{"compound": "NiIn2", "space_group": "I4/mcm", "method": "PET-OMat-S (machine-learned potential)", "elastic stiffness coefficient c44 [GPa]": 21.40, "isotropic Poisson ratio (VRH)": 0.335, "polycrystalline longitudinal sound velocity [km s⁻¹]": 3.191, "polycrystalline transverse sound velocity [km s⁻¹]": 1.588, "Debye temperature from elastic constants [K]": 198.7}
{"compound": "InAlGa2O6", "space_group": "R3", "method": "PBE+D3", "remark": "doubtful: it includes the strain energy of another functional's geometry", "formation energy referenced to the R3 phases of InGa3O6 and InAl3O6 [meV/atom]": 2.946}
{"compound": "GaScYN3", "space_group": "P3m1, #156", "system": "C_N center (next to 3 Ga and 3 Sc), on 1 of 12 sublattice sites", "method": "mBJ", "remark": "doubtful", "net spin magnetisation per cell [μB]": 1}
{"compound": "MoWC", "space_group": "P21/c, #14", "method": "PET-MAD-S 1.6 (machine-learned potential)", "G_VRH [GPa]": 115.0, "VRH-averaged elastic modulus E [GPa]": 305.4}
{"compound": "B20 nickel monosilicide", "space_group": "P213, #198", "system": "Al_Ni center, x_Al = 6.25%", "method": "SCAN", "density of electronic states g(E) within roughly 0.4 eV on either side of the Fermi level [states/eV per atom]": 0.392}
{"compound": "ZnCd2SeTe2", "space_group": "Imm2, #44", "system": "(010) surface plane, thickness t = 4.3 Å", "method": "PBE0@PBE", "calculated min. direct gap [eV]": 3.092}
{"compound": "AlGaIn3P5", "space_group": "Imm2, #44", "method": "PBEsol", "electron band mass [m_e]": 0.10}
{"compound": "Ga3Al2As4Sb", "space_group": "Cm", "system": "Pb substituting for Ga (site 1 of 3), 1 in 9", "method": "PBE", "a-axis length [Å]": 7.237, "b-axis lattice constant [Å]": 4.178, "lattice parameter c [Å]": 17.11, "average bond length at the dopant site (4 nearest neighbors) [Å]": 2.784, "per-atom volume change ΔV/V_0 [%]": 2.814}
{"compound": "WSSe", "space_group": "R3m, #160", "system": "atomically thin sheet, number of layers: 1", "method": "LDA", "calculated min. direct gap [eV]": 1.798, "expt.": "WSSe (alloy, P63/mmc): optical gap 1.77 eV (1 layer, micro-photoluminescence peak)"}
{"compound": "Co3Ge2", "space_group": "P-6m2", "method": "PBE", "a-axis length [Å]": 3.930, "lattice parameter c [Å]": 4.868, "crystallographic density D_x [g/cm3]": 8.215, "⟨d_NN⟩ [Å]": 2.336, "shortest interatomic contact [Å]": 2.269}
{"compound": "NiTiSi2", "space_group": "Pmmm, #47", "system": "Nb_Ti center, on 1 of 8 sublattice sites", "method": "r²SCAN", "density of electronic states g(E) within roughly 0.4 eV on either side of the Fermi level [states/eV per atom]": 0.462}
{"compound": "HfZrTi2O8", "space_group": "I-4", "system": "neutral O vacancy (site 2 of 2), 24-atom cell, from the pure elements", "method": "SevenNet-l3i5 (machine-learned potential)", "formation enthalpy [eV]": 5.48}
{"compound": "AuCu3-type YSn3", "space_group": "Pm-3m", "system": "(111) surface, 5.4 Å film", "method": "PBE", "calculated electronic band gap [eV]": 0.00}
{"compound": "ZnMg4O5", "space_group": "R-3m, #166", "system": "V_Zn^{×} center, cell size N_atoms = 40", "method": "PBEsol", "calculated widest gap in the density of states around E_F [eV]": 3.675, "calculated energy of the lowest unoccupied state relative to the highest occupied state [eV]": 0.000}
{"compound": "Cd3Sc", "space_group": "P63/mmc, #194", "system": "Cd_Sc^{×} center, in the cadmium-rich limit, using a cell of 24 atoms", "method": "PBEsol", "formation enthalpy [eV]": 0.39}
{"compound": "ZnRuB4", "space_group": "Pmm2, #25", "system": "(110) surface plane, thickness t = 4.9 Å", "method": "PBE", "⟨d_NN⟩ [Å]": 1.833, "z_max − z_min of the slab's atomic positions [Å]": 3.117, "shortest interatomic contact [Å]": 1.641}
{"compound": "Sn2HfSe6", "space_group": "C2/m, #12", "system": "atomically thin sheet, number of layers: 1", "method": "PBE+D3(BJ)", "calculated electronic band gap [eV]": 0.30}
{"compound": "TiMoC", "space_group": "P3m1", "system": "(11-20) surface, 6.0 Å film", "method": "PBE", "density of electronic states g(E) within roughly 0.2 eV on either side of the Fermi level [states/eV per atom]": 0.917}
{"compound": "Al5GaN6", "space_group": "P31m, #157", "method": "LDA", "calculated min. direct gap [eV]": 3.796}
{"compound": "GaAl5AsP5", "space_group": "Pmm2", "system": "neutral P-on-Al antisite (next to 1 As and 3 P), 24-atom cell", "method": "r²SCAN", "highest spin magnetic moment among all atomic sites [μB]": 0.009}
{"compound": "Cd3ZnO4", "space_group": "P-43m, #215", "system": "V_Cd^{×} center, cell size N_atoms = 32", "method": "PBE", "net spin magnetisation per cell [μB]": 1.996, "highest spin magnetic moment among all atomic sites [μB]": 0.248}
{"compound": "Ti4Si3Ge", "space_group": "P2/m, #10", "method": "PBE", "density of electronic states g(E) within roughly 0.4 eV on either side of the Fermi level [states/eV per atom]": 0.650}
{"compound": "Mg3TeSe2", "space_group": "Cmc21, #36", "method": "HSE06+D3(BJ)", "remark": "doubtful: it includes the strain energy of another functional's geometry", "formation energy referenced to the P63mc phases of MgTe and MgSe [meV/atom]": 5.255}
{"compound": "CsKPbO3", "space_group": "P21/m", "method": "HSE03", "calculated electronic band gap [eV]": 2.57}